Simulation summary

| formula | space group | theory | remark | result | experiment |
|---|---|---|---|---|---|
| trigonal Cu₃Sc₃SeS₅ | P31m, no. 157 | PET-OMat-S (machine-learned potential) | - | volume per atom 21.6 Å³ per atom | - |
| Pt3Mg | Cmmm | DFT (PBEsol) | - | ΔEf -0.53 eV atom⁻¹ | Pt3Mg (Pm-3m): formation enthalpy -178 kJ/mol (at 298 K, by solution calorimetry) |
| tetragonal Fe₂Pd₃Cu | P4/mmm, no. 123 | SevenNet-l3i5 (machine-learned potential) | - | Voigt–Reuss–Hill shear modulus 66.87 GPa; aggregate Young's modulus Y (VRH) 184.0 GPa; c11 375.6 GPa; c12 150.6 GPa; c13 208.5 GPa; c33 333.1 GPa | - |
| trigonal SrCaNBr | P3̄m1, no. 164 | DFT (PBEsol) | - | low-frequency dielectric constant 14.8 | - |
| Zn3Cd2In2S8 | F222 | DFT (r2SCAN) | - | conduction-band effective mass 0.19 m0 | - |
| orthorhombic LaGaOSe₂ | Pbcm, no. 57 | BEEF-vdW | doubtful | directionally averaged hole effective mass (harmonic mean) 0.518 m0 | - |
| Y2Cu3Zn | Cm | DFT (r2SCAN) | - | unit cell dimension a 9.702 Å; lattice constant b 4.306 Å; lattice parameter c 6.889 Å; density 6.649 g/cm^3; ⟨dNN⟩ 2.622 Å; lattice angle β of the conventional cell 131.1 deg | - |
| tetragonal Zr₄PdZn | P4/mmm, no. 123 | r²SCAN+SOC | - | density of states within about 0.2 eV of the Fermi energy 0.661 states/eV per atom | - |